A thin (001)-oriented layer of MnO2 (with a thickness of about 10 Å) was studied in BEEF-vdW (remark: not the ground state), where its magnetization M equals 1.00 μ_B/atom.
Within r2SCAN+SOC, the (11-20) face of TaMoN in R3m (film 7.4 angstroms in thickness) is found to have a work function of 3.86 eV.
Within hybrid DFT (HSE06), Mn substituting for Mg (next to 4 Mg and 12 Zn) in Mg3IrZn8 in P3m1 (1 out of 9) is found to have a substitution energy E_sub of 0.05 eV.
The (10-10) surface of Fe6SiGe2 in P-62m (16.7 Å film) was studied in DFT (PBEsol), where its density of states within about 0.2 eV of the Fermi energy equals 0.739 states/eV per atom, its spin polarization near E_F equals -55.09 % and its largest local magnetic moment (spin contribution) equals 2.498 Bohr magnetons.
The (101) face of Ti2TaSi2 in P4/mbm (film 9.0 angstroms in thickness) was studied in DFT (r2SCAN), where its calculated band-gap energy equals 0.00 eV.
Within DFT (r2SCAN), Mn substituting for Pt (next to 8 Al, 2 Cu and 1 Pt) in Pt2NiCuAl6 in Cm (1 out of 6) is found to have a substitution energy E_sub of 3.04 eV.
Within DFT (r2SCAN), a neutral Al-on-Fe antisite (site 2 of 4) in Ti3Fe8Al in P3m1 (36-atom simulation cell) (remark: doubtful) is found to have a density of states within about 0.4 eV of the Fermi energy of 0.597 states/eV per atom, a spin polarization near E_F of -10.46 %, a total spin magnetic moment of the cell of 39.69 Bohr magnetons and a largest local magnetic moment (spin contribution) of 2.531 Bohr magnetons.
The (100) face of CdHgZn3Se5 in Imm2 (film 6.2 angstroms in thickness) was studied in HSE03, where its ionisation energy equals 5.74 eV.
Within PBEsol+DMFT, ScIr2Co in C2/m is found to have a maximum long-time d-shell magnetic moment in the paramagnetic phase of 0.745 Bohr magnetons, a maximum equal-time d-shell moment of 1.624 Bohr magnetons and a quasiparticle mass enhancement 1/Z of 1.576.
Within r2SCAN+rVV10, Ga substituting for Mo in 2H-MoS2 in P63/mmc (1 out of 8) is found to have an a of 3.218 angstrom, a length of lattice vector c of 12.26 angstrom, an average distance from the dopant site to its 6 nearest neighbors of 2.439 angstrom and a ΔV/V (per-atom volumes) of 1.390 %.
Within hybrid DFT (HSE06), BaIr2 in P4332 is found to have a density of states within about 0.4 eV of the Fermi energy of 0.510 states/eV per atom.
Within DFT (PBEsol), the (0001) surface of RbMo3Se3 in P63/m (8.9 Å film) is found to have a surface energy γ of 0.96 J/m2.
I substituting for S (site 1 of 2) in Sn4AsSeS2 in P2/m (1 out of 8) was studied in rev-vdW-DF2, where its density of states within about 0.4 eV of the Fermi energy equals 0.317 states/eV per atom.
Within DFT (PBEsol), a neutral Hf vacancy in Li2HfTeO6 in R3 (70-atom simulation cell) is found to have a calculated width of the largest electronic gap close to E_F of 2.887 eV and a calculated E_LUMO − E_HOMO of 0.000 eV. Experiment gives undoped Li2HfTeO6 (R3) a band gap of 3.98 eV (powder).
A 2D form of Ca2PbI6 in P-31m (layer count 2) was studied in HISS+SOC, where its calculated lowest direct bandgap equals 3.591 eV.
Within SOGGA, the (110) face of YScCu in I4mm (film 11.7 angstroms in thickness) is found to have a density of states within about 0.2 eV of the Fermi energy of 1.447 states/eV per atom.
Within DFT (r2SCAN), the (11-20) face of RaCd2P2 in P-3m1 (film 11.0 angstroms in thickness) is found to have a CBM depth below vacuum of 3.03 eV.
Ti substituting for Y (site 2 of 3) in Y3Sc2InN6 in Cm (1 in 6) was studied in DFT (PBEsol), where its substitution energy E_sub equals 0.40 eV.
RhCoCuAl3 in C2 was studied in optB88-vdW, where its density of states within about 0.4 eV of the Fermi energy equals 0.461 states/eV per atom.
The (001) face of TlZnCl3 in C2/m (film 14.6 angstroms in thickness) was studied in vdW-DF3-opt1 (remark: doubtful: the cell may not be fully relaxed), where its calculated band-gap energy equals 4.05 eV.
Within r2SCAN+rVV10, As substituting for Se (site 2 of 4) in Ta2WSe4Te2 in P3m1 (1 out of 16) is found to have an a of 3.477 angstrom, a length of lattice vector c of 20.70 angstrom, an average distance from the dopant site to its 3 nearest neighbors of 2.562 angstrom and a ΔV/V (per-atom volumes) of 0.050 %.
Within DFT (PBEsol), NbRhAs2 in Pnma is found to have a density of states within about 0.4 eV of the Fermi energy of 0.472 states/eV per atom.
Within DFT (r2SCAN), the (100) face of MoRu4Al3 in I4/mmm (film 6.4 angstroms in thickness) is found to have a calculated band-gap energy of 0.00 eV.
Within MACE-MPA-0 (machine-learned potential), CaRhBi2 in P4/nmm is found to have an elastic stiffness coefficient c44 of 16.10 GPa, a Poisson's ratio (Voigt–Reuss–Hill average) of 0.295, a longitudinal wave speed c_L in a polycrystal of 2.727 km s⁻¹, a speed of sound (shear waves, polycrystal) of 1.471 km s⁻¹ and a θ_D from the mean sound velocity of 163.7 K.